DFT results

rock-salt RbF (Fm-3m), -1% biaxial strain in the (110) plane by PBE+D4 -> atomic volume 23.2 Å³/atom; vs experiment: unstrained RbF (Fm-3m): volume 22.43 Å³/atom (diffraction)